First-principles data

AuCl3 (No. 14), -0.5% uniaxial strain along [100] / r2SCAN+D3(BJ) / volume per atom: 25.9 Å³/atom; vs observed: unstrained AuCl3 (P21/c): volume = 26.81 Å³/atom (diffraction)
Sc4RuRh (No. 97), at 4 GPa / HSE06 / volume per atom: 19.2 Å³/atom
Pb7SSe4Te2 (No. 166), -0.8% uniaxial strain along [11-20] / PET-OMat-S (machine-learned potential) / volume per atom: 31.0 Å³/atom
TcF6 (No. 162) / rev-vdW-DF2 / volume per atom: 13.7 Å³/atom
LiYbTe2 (No. 123) / HSE06 / volume per atom: 27.3 Å³/atom
SrMg4Ge3 (No. 123) / MACE-MPA-0 (machine-learned potential) / volume per atom: 22.9 Å³/atom
BaRu2Ge2 (No. 70), -1.5% biaxial strain in the (010) plane / PBEsol / volume per atom: 20.7 Å³/atom
Sr2CuZn2Sb3 (P63/mmc) / GAM / volume per atom: 28.9 Å³/atom
eta-Cu2In (No. 194) / r²SCAN / volume per atom: 14.9 Å³/atom
Ti4IrNi3 (R-3m), -1.6% biaxial strain in the (0001) plane / HSE06 / volume per atom: 13.6 Å³/atom
MgCoIrSn (No. 216) / PBEsol / volume per atom: 14.8 Å³/atom
SrWF6 (No. 225), started as Fm-3m / PBEsol / volume per atom: 20.7 Å³/atom
Zr2IrRu3 (No. 166), +1.5% biaxial strain in the (0001) plane / r²SCAN / volume per atom: 16.8 Å³/atom
In4SeS (R-3m), at 4 GPa / PBEsol / volume per atom: 23.3 Å³/atom
AlS (No. 194) / rev-vdW-DF2 / volume per atom: 21.8 Å³/atom
ordered Mg0.25Hg0.5Zn0.25Te (No. 115) / r²SCAN / volume per atom: 33.2 Å³/atom
Sc3Cu4 (No. 139) / PBEsol / volume per atom: 15.9 Å³/atom
AgF3 (No. 12) / r2SCAN+D3(BJ) / volume per atom: 14.3 Å³/atom
L10 AuCu (P4/mmm), -3% biaxial strain in the (100) plane / EAM (force field) / volume per atom: 13.9 Å³/atom; vs observed: unstrained AuCu (P4/mmm): volume = 14.39 Å³/atom (diffraction)
YbBiO2 (No. 166) / r²SCAN / volume per atom: 17.0 Å³/atom
LaNiRhSn2 (P4/nmm), -1.5% biaxial strain in the (001) plane / PBEsol / volume per atom: 20.1 Å³/atom
Y4SnAsS2 (No. 10) / r²SCAN / volume per atom: 24.4 Å³/atom
WHfS4 (No. 187) / r2SCAN+D3(BJ) / volume per atom: 19.8 Å³/atom
Pb4H6Cl10Si4 (No. 2), at 4.5 GPa / LDA / volume per atom: 18.3 Å³/atom
TaMoCo6 (No. 187) / PBEsol / volume per atom: 11.4 Å³/atom
Pb2SnS3 (No. 71), started as Immm / HSE06 / volume per atom: 26.1 Å³/atom
Ba2Lu2Se5 (No. 46) / PBEsol / volume per atom: 32.0 Å³/atom
Pd8Sn2Bi (No. 12), -0.8% uniaxial strain along [100] / HSE06 / volume per atom: 16.9 Å³/atom
Mn2FeAl3 (No. 123), +1% biaxial strain in the (001) plane / PBEsol / volume per atom: 12.3 Å³/atom
LaMnTiSn2 (No. 119) / r²SCAN (remark: doubtful) / volume per atom: 24.3 Å³/atom
ordered Cd0.75Zn0.25S0.75Te0.25 (No. 156), at 4 GPa / Stillinger-Weber (force field) / volume per atom: 24.1 Å³/atom
ordered Cu3Sn0.5Ge0.5 (No. 123) / r²SCAN / volume per atom: 13.2 Å³/atom